According to PBE, columbite TiO$_2$ ((100) plane strained biaxially by -1.5%) has an a-axis lattice constant of 4.653 angstrom, a unit cell dimension b of 5.492 angstrom, a unit-cell parameter c of 4.857 angstrom, a crystallographic density D$_x$ of 4.275 g/cm³, an average nearest-neighbor distance of 1.877 angstrom and a shortest O–neighbor distance in the first coordination shell of 1.877 angstrom. Measurements on TiO2 (Pbcn) find a = 4.531, b = 5.501, c = 4.906 Å (powder, on the paper's own axes). Measurements on unstrained TiO2 (α-PbO2 type, Pbcn) find a density of 4350 kg/m³, or 4.35 g/cm³ (theoretical density from unit cell). At the PBE level, Ti$_4$Si$_3$Ge (P2/m) ((001) plane strained biaxially by +1%) shows an a-axis lattice constant of 4.417 angstrom, a unit cell dimension b of 3.689 angstrom, a unit-cell parameter c of 7.527 angstrom, a crystallographic density D$_x$ of 4.735 g/cm³, an average nearest-neighbor distance of 2.621 angstrom and a shortest Ge–neighbor distance in the first coordination shell of 2.673 angstrom. At the PBEsol level, ZnMg$_2$O$_3$ (P$\bar{3}$m1) shows an a-axis lattice constant of 2.997 angstrom, a unit-cell parameter c of 7.308 angstrom, a crystallographic density D$_x$ of 4.733 g/cm³, an average nearest-neighbor distance of 2.106 angstrom, a shortest O–neighbor distance in the first coordination shell of 2.096 angstrom and a longest O bond length in the first coordination shell of 2.138 angstrom. According to PBE, InSc$_2$YN$_4$ (P2/m) has an a-axis lattice constant of 5.685 angstrom, a unit cell dimension b of 3.310 angstrom, a unit-cell parameter c of 5.751 angstrom, a crystallographic density D$_x$ of 5.705 g/cm³, an average nearest-neighbor distance of 2.299 angstrom and a ∠(a, c) of the conventional cell of 109.8 °. At the PBEsol level, Al$_2$GaP$_3$ (C222) ((010) plane strained biaxially by -3%) shows an a-axis lattice constant of 5.297 angstrom, a unit cell dimension b of 16.86 angstrom, a unit-cell parameter c of 5.295 angstrom, a crystallographic density D$_x$ of 3.043 g/cm³, an average nearest-neighbor distance of 2.340 angstrom and a shortest Al–neighbor distance in the first coordination shell of 2.340 angstrom. According to r2SCAN, scheelite-type WPbO$_4$ (I4$_1$/a) (under an applied pressure of 6 GPa) has an a-axis lattice constant of 5.386 angstrom, a unit-cell parameter c of 11.63 angstrom, a crystallographic density D$_x$ of 8.955 g/cm³ and an average nearest-neighbor distance of 1.909 angstrom. In experiments on WPbO4 (WPbO4-I, scheelite type, I41/a) at ambient pressure, a = 5.462, c = 12.048 Å. In experiments on WPbO4 (scheelite, I41/a) at ambient pressure, the density is 8.3 g/cm³ (single crystal). At the PBE+U level, MnPtRb$_3$O$_4$ (Cmcm) shows an a-axis lattice constant of 6.449 angstrom, a unit cell dimension b of 10.02 angstrom and a unit-cell parameter c of 11.30 angstrom. According to PBE, a 2D sheet of WNbS$_3$Se has an a-axis lattice constant of 3.311 angstrom, a unit cell dimension b of 5.739 angstrom, an average nearest-neighbor distance of 2.450 angstrom and a thickness t measured between outermost atomic centres of 3.275 angstrom. At the PBE+D3(BJ) level, ZrS$_2$ (P$\bar{3}$m1) ((0001) plane strained biaxially by -0.75%) shows an a-axis lattice constant of 3.606 angstrom, a unit-cell parameter c of 5.733 angstrom, a crystallographic density D$_x$ of 3.995 g/cm³, an average nearest-neighbor distance of 2.551 angstrom, a shortest S–neighbor distance in the first coordination shell of 2.551 angstrom and a longest S bond length in the first coordination shell of 2.551 angstrom. As measured, unstrained ZrS2 (hexagonal, P-3m1) has a = 3.662 Å and a density of 3.82 g/cm³ (298 K). At the PBE level, Bi2Se3O10 (C2/c) (-3.6% biaxial strain in the (001) plane) shows an a-axis lattice constant of 15.59 angstrom, a unit cell dimension b of 7.598 angstrom, a unit-cell parameter c of 8.208 angstrom, a crystallographic density D$_x$ of 5.985 g/cm³, an average nearest-neighbor distance of 1.791 angstrom and a shortest Bi–neighbor distance in the first coordination shell of 2.264 angstrom. As measured, Bi2Se3O10 (C2/c) has b = 7.438 Å (single crystal, 173 K, single-crystal X-ray diffraction, on the paper's own axes). According to PBE, VTbDyB$_2$ (Pnma) has an a-axis lattice constant of 6.734 angstrom, a unit cell dimension b of 5.217 angstrom and a unit-cell parameter c of 10.52 angstrom. According to PBEsol, Al$_3$Ga$_5$P$_4$As$_4$ (R3m) ((10$\bar{1}$0) plane strained biaxially by +1%) has an a-axis lattice constant of 3.923 angstrom, a unit-cell parameter c of 77.80 angstrom, a crystallographic density D$_x$ of 4.066 g/cm³, an average nearest-neighbor distance of 2.403 angstrom, a shortest As–neighbor distance in the first coordination shell of 2.427 angstrom and a longest As bond length in the first coordination shell of 2.474 angstrom. According to PBEsol, γ′-AlCu$_3$ has an a-axis lattice constant of 4.181 angstrom, a unit cell dimension b of 5.100 angstrom, a unit-cell parameter c of 4.495 angstrom, a crystallographic density D$_x$ of 7.540 g/cm³ and an average nearest-neighbor distance of 2.545 angstrom. According to PBE, PtNi3 (Cmmm) has an a-axis lattice constant of 5.162 angstrom, a unit cell dimension b of 7.208 angstrom, a unit-cell parameter c of 2.641 angstrom, a crystallographic density D$_x$ of 12.55 g/cm³, an average nearest-neighbor distance of 2.580 angstrom and a shortest Pt–neighbor distance in the first coordination shell of 2.580 angstrom. According to PBEsol, Li2AsCl (P-6m2) (at 6 GPa) has an a-axis lattice constant of 3.604 angstrom, a unit-cell parameter c of 11.17 angstrom, a crystallographic density D$_x$ of 3.284 g/cm³, an average nearest-neighbor distance of 2.422 angstrom, a shortest As–neighbor distance in the first coordination shell of 2.278 angstrom and a longest As bond length in the first coordination shell of 2.615 angstrom. At the PBEsol level, NiZrSi$_2$ (Pmn2$_1$) ((001) plane strained biaxially by -1%) shows an a-axis lattice constant of 3.810 angstrom, a unit cell dimension b of 5.588 angstrom, a unit-cell parameter c of 5.224 angstrom, a crystallographic density D$_x$ of 6.153 g/cm³, an average nearest-neighbor distance of 2.430 angstrom and a shortest Zr–neighbor distance in the first coordination shell of 2.701 angstrom. At the PBE level, a 2D sheet of SnGeS$_4$ shows an a-axis lattice constant of 3.569 angstrom, a unit cell dimension b of 6.198 angstrom, an average nearest-neighbor distance of 2.474 angstrom, a thickness t measured between outermost atomic centres of 2.909 angstrom, a shortest S–neighbor distance in the first coordination shell of 2.445 angstrom and a longest S bond length in the first coordination shell of 2.576 angstrom. According to r2SCAN, TiW$_2$HfO$_8$ (P2/m) ((001) plane strained biaxially by +2.4%) has an a-axis lattice constant of 4.925 angstrom, a unit cell dimension b of 3.026 angstrom, a unit-cell parameter c of 9.315 angstrom, a crystallographic density D$_x$ of 8.639 g/cm³, an average nearest-neighbor distance of 1.999 angstrom and a shortest W–neighbor distance in the first coordination shell of 1.922 angstrom. At the PBE level, cinnabar-type HgTe shows an a-axis lattice constant of 4.756 angstrom, a unit-cell parameter c of 10.44 angstrom, a crystallographic density D$_x$ of 7.997 g/cm³, an average nearest-neighbor distance of 2.738 angstrom, a shortest Hg–neighbor distance in the first coordination shell of 2.738 angstrom and a longest Hg bond length in the first coordination shell of 2.738 angstrom. When HgTe (zincblende, F-43m) is measured, the density is 8.08 g/cm³. At the PBE level, FeMn$_2$CSn (P4/mmm) (under an applied pressure of 2 GPa) shows an a-axis lattice constant of 3.860 angstrom, a unit-cell parameter c of 3.882 angstrom, a crystallographic density D$_x$ of 8.510 g/cm³, an average nearest-neighbor distance of 2.092 angstrom, a shortest Fe–neighbor distance in the first coordination shell of 1.941 angstrom and a longest Fe bond length in the first coordination shell of 1.941 angstrom. According to r2SCAN, BiPbSbTe$_4$ (I$\bar{4}$m2) (under an applied pressure of 2 GPa) has an a-axis lattice constant of 6.211 angstrom, a unit-cell parameter c of 12.45 angstrom, a crystallographic density D$_x$ of 7.252 g/cm³, an average nearest-neighbor distance of 3.081 angstrom, a shortest Te–neighbor distance in the first coordination shell of 3.068 angstrom and a longest Te bond length in the first coordination shell of 3.155 angstrom. At the r2SCAN level, Al$_2$In$_2$AsSb$_3$ (Pmm2) shows an a-axis lattice constant of 4.402 angstrom, a unit cell dimension b of 4.426 angstrom, a unit-cell parameter c of 12.50 angstrom, a crystallographic density D$_x$ of 4.936 g/cm³ and an average nearest-neighbor distance of 2.658 angstrom. At the r²SCAN+D3(BJ) level, ReSTe (R3m) shows an a-axis lattice constant of 3.276 angstrom, a unit-cell parameter c of 19.95 angstrom, a crystallographic density D$_x$ of 9.293 g/cm³ and an average nearest-neighbor distance of 2.491 angstrom. According to PBEsol, GeSi2O6 (C222) (-2.25% uniaxial strain along [001]) has an a-axis lattice constant of 5.185 angstrom, a unit cell dimension b of 9.147 angstrom, a unit-cell parameter c of 5.539 angstrom, a crystallographic density D$_x$ of 2.842 g/cm³, an average nearest-neighbor distance of 1.629 angstrom and a shortest Si–neighbor distance in the first coordination shell of 1.613 angstrom.